First-principles data

GGA-PBE run on C, sheet, +2.4% biaxial strain in its plane finished: average nearest-neighbor distance = 1.458 Å, thickness between the outermost atoms = 0.000 Å, minimum first-shell distance around C = 1.458 Å, longest C–X distance (X = first-shell neighbor) = 1.458 Å
r²SCAN run on NiZnSn2 [P-3m1], at 5 GPa finished: average DOS within approximately ±0.2 eV of the Fermi level = 0.350 states/eV per atom, average Fermi velocity = 9.568 10⁵ m/s
GGA-PBE run on CoNiCu2 [P3m1], -3% biaxial strain in the (0001) plane finished: average DOS within approximately ±0.2 eV of the Fermi level = 0.892 states/eV per atom, average Fermi velocity = 3.251 10⁵ m/s, degree of spin polarisation around EF = -63.51 %, largest atomic spin magnetic moment = 1.624 μ_B, strain-induced change in total energy = 25.78 meV/atom, average in-plane stress (σxx + σyy)/2 (tensile > 0) = -12.88 GPa
PBE+D3 run on ilmenite MgSnO3, external pressure of 2.5 GPa finished: calculated lowest direct bandgap = 2.611 eV
PET-OMAD-S+D3(BJ) (machine-learned potential) run on YAl4N5 [I4/m] finished: formation energy per atom = -1.40 eV/atom
rev-vdW-DF2 run on brucite-type H2CoO2 finished: formation energy per atom = -0.86 eV/atom; vs experimental value: formation enthalpy -539.7 kJ/mol (298 K, pink form)
MACE-MPA-0 (machine-learned potential) run on MnFe [Pm-3m], uniaxial strain ∥ [111]: -1.5% finished: cell volume per atom = 10.9 Å³ per atom
SevenNet-0 (machine-learned potential) run on TaW [Cmmm], uniaxial ε_[010] = +3%, ε⊥ = 0 finished: strain-induced change in total energy = 17.07 meV/atom, uniaxial stress (+ tensile, − compressive) = 10.31 GPa
GGA-PBEsol run on IrGe [Pnma] finished: average DOS within approximately ±0.2 eV of the Fermi level = 0.564 states/eV per atom
GGA-PBE run on rock-salt ScN [Fm-3m], +1.5% biaxial strain in the (001) plane finished: cell volume per atom = 11.7 Å³ per atom; vs experimental value: unstrained ScN (Fm-3m): volume 11.39 Å³/atom (diffraction)
r²SCAN run on In5GaN6 [Pmm2] (remark: without LO-TO splitting) finished: highest optical phonon frequency at Γ = 628 cm-1
GGA-PBEsol run on WTi3Si2V2 [Pm] finished: mean V-site bond distance (CN = 12) = 2.789 Å
PET-MAD-S 1.6 (machine-learned potential) run on elpasolite K2NaAlF6, +2% (111) biaxial strain finished: strain-induced change in total energy = 3.026 meV/atom, average in-plane stress (σxx + σyy)/2 (tensile > 0) = 1.828 GPa
rSCAN run on AgCuN [P63/mmc], started as P63/mmc finished: average DOS within approximately ±0.2 eV of the Fermi level = 0.600 states/eV per atom
GGA-PBE run on Ge3Si [R3m] finished: formation energy per atom = 0.02 eV/atom
B3LYP run on LaH3O3 [P6_3], cell parameters taken from YH3O3 finished: calculated lowest direct bandgap = 7.093 eV
revPBE+D3(BJ) run on In2AlSb3 [P3m1] finished: cell volume per atom = 32.5 Å³ per atom
LDA run on AlSb [Cmcm] (remark: doubtful: it includes the strain energy of another functional's geometry) finished: total energy per atom referenced to the zinc-blende (B3) structure = 138.7 meV/atom
LDA run on YAgZnP2 [P3m1] (remark: doubtful: the gap is so narrow that the bands may be inverted) finished: harmonic average of the effective mass of holes over crystal directions = 0.159 m0
PBE+U run on SrSnCrNbO6 [F-43m] (remark: not the ground state) finished: largest atomic spin magnetic moment = 2.798 μ_B
GGA-PBEsol run on Rb2Co3S4 [Fmmm] (remark: doubtful) finished: electron effective mass m* = 3.20 m0
r²SCAN run on Cr [Im-3m] finished: average DOS within approximately ±0.2 eV of the Fermi level = 0.614 states/eV per atom, average Fermi velocity = 5.707 10⁵ m/s, arithmetic mean of the Voigt and Reuss shear moduli = 132.3 GPa, isotropic Young's modulus in the Voigt–Reuss–Hill (VRH) scheme = 343.7 GPa, single-crystal elastic constant C11 = 555.0 GPa, single-crystal elastic constant C12 = 150.0 GPa; vs experimental value: shear modulus 115.4 GPa, Young's modulus 279.1 GPa (isotropic), C11 350 GPa (single crystal, 300 K), C12 66 GPa (single crystal)
MEAM (force field) run on LiMg2 [P-3m1], +2.25% uniaxial strain along [11-20] finished: uniaxial stress (+ tensile, − compressive) = 0.666 GPa
r2SCAN+rVV10 run on GaNbSe4 [P2/m] finished: average DOS within approximately ±0.2 eV of the Fermi level = 0.291 states/eV per atom
GGA-PBEsol run on ScInN2 [R-3m], at 8 GPa finished: ΔV/V0 = -3.689 %
GGA-PBEsol run on Al3As2Sb [Imm2], -2% biaxial strain in the (001) plane finished: cell parameter a = 4.051 Å, cell length b = 12.14 Å, unit-cell edge length c = 5.951 Å, ρ_calc = 4.000 g/cc, average nearest-neighbor distance = 2.478 Å, minimum first-shell distance around As = 2.451 Å
PET-OMAD-S (machine-learned potential) run on HfWTi2Si4 [Pm] finished: lowest q = 0 optical phonon frequency ν_opt (minus sign if imaginary) = 123.4 cm-1
LDA run on MoCo [P4/mmm] finished: net spin moment = 0.62 Bohr magnetons per atom
GGA-PBEsol run on Ca2TiRuO6 [Pmm2] finished: calculated bandgap energy = 0.00 eV
GGA-PBEsol run on H4CoO2Cl2 [C2/m] finished: largest atomic spin magnetic moment = 2.518 μ_B; vs experimental value: ordered moment 3.3 μB (for Co, roughly, in a ferrimagnetic phase that a magnetic field induces, by neutron diffraction, on a single crystal)
PET-OMAD-S+D3(BJ) (machine-learned potential) run on LiCuS2 [Pnnm], -1.5% (010) biaxial strain finished: cell volume per atom = 14.3 Å³ per atom
GGA-PBEsol run on SrCuGaP2 [I-4m2], cell parameters taken from BaCuGaP2 finished: average nearest-neighbor distance = 2.621 Å, mean Sr-site bond distance (CN = 8) = 3.279 Å